- VCsAs<sub>2</sub>O<sub>7</sub> (C2), +4.5% biaxial strain in the (010) plane: r2SCAN maximum local spin moment 1.856 μ_B, total energy per atom referenced to zero strain 13.03 meV/atom, mean biaxial stress (tension positive) 2.626 GPa
- NpSi<sub>2</sub> (C2/c): HSE06 (remark: doubtful: the result may have an error that comes from the set-up or the analysis) maximum local spin moment 3.537 μ_B
- RbLi2CrO4 (I-42m), spins alternating (110) planes: r2SCAN maximum local spin moment 0.968 μ_B, E − E(FM start) -1.55 meV per Cr atom
- triclinic MnC18N5H16O4 (P-1, no. 2), uniaxially strained by +4.5% along [001]: mBEEF maximum local spin moment 3.673 μ_B
- BaCuMnTe3 (P21/m): HSE06 maximum local spin moment 4.236 μ_B
- VScO<sub>3</sub> (Pnma): PBEsol maximum local spin moment 1.506 μ_B
- CuNpSbO (P4/nmm): HSE06 maximum local spin moment 3.385 μ_B
- KNiRhCl6 (P-31c): PBEsol maximum local spin moment 1.413 μ_B, total-energy difference E − E(ordered P312) -0.103 meV/atom
- WCrO<sub>4</sub> (P-1): r2SCAN maximum local spin moment 2.823 μ_B
- Sn<sub>3</sub>GaEu<sub>4</sub>Li<sub>4</sub> (P6<sub>3</sub>mc): PBE+U maximum local spin moment 6.770 μ_B
- RhMnO<sub>4</sub> (P2<sub>1</sub>): HSE06+D3(BJ) (remark: doubtful) maximum local spin moment 3.138 μ_B
- BiCoRbCl<sub>6</sub> (P312), spins alternating (10-11) planes: HSE06 maximum local spin moment 2.698 μ_B
- CoLa<sub>2</sub>CaSrTe<sub>2</sub>O<sub>12</sub> (R3): r2SCAN maximum local spin moment 2.631 μ_B
- PuO (R-3m), +2.4% uniaxial strain along [1-100], other dimensions held: r2SCAN maximum local spin moment 5.025 μ_B
- HgMn<sub>3</sub>S<sub>2</sub>Se<sub>2</sub> (R3m): r2SCAN maximum local spin moment 4.485 μ_B
- C12H8Br2CuN4 (P-1): LDA maximum local spin moment 0.452 μ_B
- PuNaKCl<sub>6</sub> (Cm), +2% biaxial strain in the (001) plane: HSE06 maximum local spin moment 4.246 μ_B
- Ru<sub>2</sub>GdKO<sub>6</sub> (P4/mmm), on the lattice of KLaRu2O6: PBEsol (remark: doubtful) maximum local spin moment 6.768 μ_B
- V<sub>2</sub>MnO<sub>2</sub>F<sub>8</sub> (C2/m), at 1 GPa: rev-vdW-DF2 maximum local spin moment 4.354 μ_B
- RuTl<sub>2</sub>Cl<sub>2</sub>Br<sub>4</sub> (C2/m): HSE06 maximum local spin moment 1.623 μ_B
- CuCr4AlSe8 (F-43m): PBEsol maximum local spin moment 2.753 μ_B
- LuCoGaO4 (Cm), at 12 GPa: optPBE-vdW maximum local spin moment 2.375 μ_B
- PuBr3-type NdBr<sub>3</sub>: r2SCAN+D3(BJ) maximum local spin moment 2.728 μ_B
- NbVO<sub>4</sub> (P2<sub>1</sub>/m): SCAN maximum local spin moment 1.616 μ_B
- Er<sub>2</sub>CCl<sub>2</sub> (P-3m1): LDA maximum local spin moment 2.706 μ_B
- IrSr<sub>2</sub>O<sub>4</sub> (P4/mmm): HLE16 maximum local spin moment 1.629 μ_B; vs measured: IrSr2O4 (tetragonal layered perovskite, I41/acd): ordered moment 0.36 μB (single crystal, for Ir, single-crystal neutron scattering)
- FeCs<sub>2</sub>BrF<sub>6</sub> (I4/mmm): LDA+U maximum local spin moment 4.151 μ_B
- CrUBa<sub>2</sub>O<sub>6</sub> (P4/mmm), P4/mmm order with 67% unlike pairs: HSE06 maximum local spin moment 2.825 μ_B
- CrLaCl<sub>2</sub>F<sub>4</sub> (I4/mmm), -1% biaxial strain in the (001) plane: PBEsol maximum local spin moment 2.777 μ_B, spin-orbit-induced magnetic anisotropy energy (positive for an easy axis) 0.005 meV/atom, K<sub>u</sub> 0.039 MJ/m³, orbital moment m<sub>orb</sub> of the most strongly magnetic element -0.043 μ_B, total energy per atom referenced to zero strain 3.388 meV/atom, mean biaxial stress (tension positive) -2.128 GPa
- Ga<sub>2</sub>Rh<sub>3</sub>Mn (P-3m1), spins up-down-up-down: r2SCAN maximum local spin moment 3.964 μ_B
- Li2BaCrO4 (I-42m), on the lattice of Li2SrCrO4: SCAN maximum local spin moment 1.769 μ_B
- CrO (P4<sub>2</sub>/mmc): SCAN0 maximum local spin moment 3.505 μ_B